We ran DFT (PBE) on a 2D form of Cr<sub>2</sub>F<sub>3</sub>Cl<sub>3</sub> (remark: doubtful) and found that its electron affinity is 4.5 eV.

We ran r2SCAN meta-GGA on Cd<sub>2</sub>BeS<sub>2</sub>Se [#156] and found that its formation enthalpy is -0.8 eV/atom.

When MgP<sub>2</sub>O<sub>6</sub> [#136] is calculated with DFT (PBEsol), the bulk modulus B<sub>0</sub> is 242 GPa.

We ran DFT (PBEsol) on Mg<sub>5</sub>HgSe<sub>2</sub>Te<sub>4</sub> [#156] and found that its ρ<sub>calc</sub> is 4.382 g cm⁻³, its average nearest-neighbor distance is 2.684 Å, its a-axis lattice constant is 4.464 Å, its c-axis lattice parameter is 21.75 Å and its average distance from the Mg site to its 4 nearest neighbors is 2.730 Å.

We ran DFT (PBE) on ScBiO<sub>3</sub> [#160] (remark: doubtful: it includes the strain energy of another functional's geometry) and found that its formation enthalpy is -2.3 eV/atom.

We ran GFN1-xTB (tight binding) on Mo4Se7Te [Pm] (+3% biaxial strain in the (001) plane) (remark: doubtful: it relaxed to a cell whose proportions differ from the given one's by over 8%) and found that its computed electronic band gap is 0.7 eV.

We ran WC on AlGa3N2P2 [P3m1] (+2.4% biaxial strain in the (0001) plane) and found that its N(E<sub>F</sub>) is 0.094 states/eV per atom.

We ran GFN1-xTB (tight binding) on Ga<sub>4</sub>InAs<sub>5</sub> [#82] and found that its cell volume per atom is 24 Å^3/atom.

When AlCoIr<sub>2</sub> [#156] is calculated with PET-OMat-S (machine-learned potential), the minimum optical phonon frequency ω<sub>min</sub> at the Γ point (imaginary modes negative) is 82.55 cm⁻¹.

We ran DFT-LDA on α-Cr (remark: doubtful) and found that its elastic tensor component C<sub>44</sub> is 106.2 GPa, its ν<sub>H</sub> is 0.302, its polycrystalline longitudinal sound velocity is 7.800 km/s, its transverse elastic wave velocity in the polycrystal is 4.154 km/s and its Debye temperature from elastic constants is 624.1 K. As measured, it has a C44 of 100.8 GPa (single crystal, 300 K), a Poisson's ratio of 0.21 (bcc), a longitudinal speed of sound of 6622 m/s (bcc, polycrystal), a transverse speed of sound of 4.03 km/s (polycrystal, 293 K) and a Debye temperature of 630 K (calorimetric, low-temperature limit).

When zinc-blende SiSn is calculated with DFT (PBE) (remark: doubtful: it includes the strain energy of another functional's geometry), the energy per atom referenced to the P-3m1 structure is -103.3 meV per atom.

We ran DFT (PBEsol) on TiHf<sub>3</sub>C<sub>4</sub> [#221] and found that its ρ<sub>calc</sub> is 11.19 g cm⁻³, its average nearest-neighbor distance is 2.271 Å, its a-axis lattice constant is 4.541 Å and its average distance from the Ti site to its 6 nearest neighbors is 2.271 Å.

When TaWMo2As4 [Pmm2] (on the lattice of TaWMo2P4) is calculated with r2SCAN meta-GGA, the average nearest-neighbor distance is 2.468 Å and the average distance from the As site to its 6 nearest neighbors is 2.475 Å.

We ran MACE-MPA-0 (machine-learned potential) on Al<sub>2</sub>BiYO<sub>6</sub> [#164] and found that its bulk modulus B<sub>0</sub> is 166 GPa.

We ran LAK on AlBAs2 [I212121] and found that its hole effective mass (harmonic mean over directions) is 0.352 mₑ.

When Ga<sub>3</sub>PAs<sub>2</sub> [#119] is calculated with GFN1-xTB (tight binding), the elastic tensor component C<sub>44</sub> is 39.55 GPa, the ν<sub>H</sub> is 0.276, the H<sub>V</sub> (empirical estimate) is 4.813 GPa, the polycrystalline longitudinal sound velocity is 4.731 km/s, the transverse elastic wave velocity in the polycrystal is 2.633 km/s and the Debye temperature from elastic constants is 304.9 K.

When a sheet of GeO (on the lattice of NiO) is calculated with DFT (PBEsol), the ionization potential (IP) is 5.3 eV.

When Al<sub>5</sub>P<sub>2</sub>As<sub>3</sub> [#44] is calculated with GFN1-xTB (tight binding), the isotropic shear modulus μ (Hill approximation) is 32.24 GPa, the aggregate Young's modulus Y (VRH) is 83.56 GPa, the ν<sub>H</sub> is 0.296, the H<sub>V</sub> (empirical estimate) is 4.869 GPa, the polycrystalline longitudinal sound velocity is 5.844 km/s and the transverse elastic wave velocity in the polycrystal is 3.147 km/s.

We ran DFT (PBEsol) on calcite-type NiCO<sub>3</sub> (spins alternating (10-10) planes) and found that its magnetization M is 0.0 μ_B/atom.

We ran DFT (PBE) on Al<sub>3</sub>YLa<sub>2</sub>O<sub>9</sub> [#123] and found that its computed E<sub>g</sub>^dir is 3.542 eV.

We ran TPSS on Ge2Si3 [C2/m] (remark: doubtful: it includes the strain energy of another functional's geometry) and found that its formation enthalpy is 0.0 eV/atom.

We ran PBEsol+D3(BJ) on AlGa<sub>5</sub>N<sub>6</sub> [#8] and found that its electron effective mass m* is 0.18 mₑ.

When NiPdGe<sub>2</sub> [#31] (+0.5% uniaxial strain along [001]) is calculated with r2SCAN meta-GGA, the cell volume per atom is 15 Å^3/atom.

When EuGaAl3 [I-4m2] (+2% biaxial strain in the (001) plane) is calculated with DFT (PBEsol), the cell volume per atom is 21 Å^3/atom.

When SnIr<sub>3</sub>Nb<sub>3</sub>GeSi<sub>2</sub> [#6] is calculated with r2SCAN meta-GGA, the density of states within about 0.2 eV of the Fermi energy is 0.576 states/eV per atom.

We ran GFN1-xTB (tight binding) on Ga<sub>2</sub>BeO<sub>4</sub> [#11] (+1.2% biaxial strain in the (001) plane) and found that its cell volume per atom is 12 Å^3/atom.

We ran DFT (PBEsol) on CaBaNI [#25] (at 1 GPa) and found that its longest center-to-vertex distance in the N coordination polyhedron is 2.516 Å and its (V − V<sub>0</sub>)/V<sub>0</sub> is -3.053 %.

We ran DFT (PBEsol) on Zn<sub>3</sub>Cd<sub>3</sub>C<sub>2</sub>Te<sub>2</sub> [#35] and found that its density of states within about 0.2 eV of the Fermi energy is 0.236 states/eV per atom.

We ran PBE0@PBE on Al<sub>2</sub>Mg<sub>2</sub>O<sub>5</sub> [#2] and found that its computed electronic band gap is 5.8 eV.

When Cd<sub>2</sub>PbS<sub>2</sub>Se [#156] is calculated with DFT (PBEsol), the computed electronic band gap is 1.1 eV.

We ran PET-OMat-S (machine-learned potential) on Nb2W3C2N3 [Pm] (+3% biaxial strain in the (010) plane) and found that its ΔE vs. the undeformed cell is 44.10 meV per atom and its direction-averaged in-plane stress σ<sub>ip</sub> (positive for tension) is 20.61 GPa.

We ran r2SCAN meta-GGA on α-GeTe (+1.6% biaxial strain in the (11-20) plane) and found that its ΔE vs. the undeformed cell is 2.759 meV per atom and its direction-averaged in-plane stress σ<sub>ip</sub> (positive for tension) is 1.052 GPa.